Compound & Space group & System & lab value & Method & Remark & Result \\
\hline
TiSnS$_{2}$Se$_{2}$ & - & sheet & - & DFT (PBE) & - & heat of formation -0.72 eV/atom \\
tetragonal InLiO & P4/mmm & - & - & r2SCAN meta-GGA & doubtful: the average over energy may be far from the value at the Fermi level itself, and can even change the other way & density of states within about 0.4 eV of the Fermi energy 0.159 states/eV per atom \\
baddeleyite-type titanium(IV) oxide & - & -1% isotropic strain within the (010) plane & unstrained TiO2 (P21/c): volume = 8.68 Å³/atom (diffraction) & revPBE & - & volume 10.0 Å³/atom \\
B2 iron monoaluminide & - & -1% isotropic strain within the (001) plane & unstrained FeAl (Pm-3m): volume = 12.32 Å³/atom (diffraction) & CHGNet 0.3.0 (machine-learned potential) & - & volume 11.7 Å³/atom \\
trigonal ordered Mg$_{0.5}$Cd$_{0.5}$Te & P3m1 & -1.5% isotropic strain within the (0001) plane & - & PBE+SOC & - & CBM effective mass 0.12 m_e \\
3R-silver indium oxide & - & - & a = 3.276, c = 18.875 Å (3-layer polytype, powder X-ray diffraction) & DFT (PBE) & - & lattice parameter along the a axis 3.340 Å; cell length c 19.09 Å; calculated density 6.882 g/cm3; average nearest-neighbor distance ⟨d$_{NN}$⟩ 2.127 Å \\
Si9Ge3N16 & P1 & - & - & DFT (PBE) & - & Debye temperature derived from elastic moduli 841.3 K \\
rhombohedral Ge$_{2}$HfZrO$_{6}$ & R3m & - & - & DFT (PBEsol) & - & calculated density 6.075 g/cm3; average nearest-neighbor distance ⟨d$_{NN}$⟩ 1.990 Å; lattice parameter along the a axis 5.775 Å; cell length c 14.51 Å; average distance from the Ge site to its 3 nearest neighbors 1.986 Å \\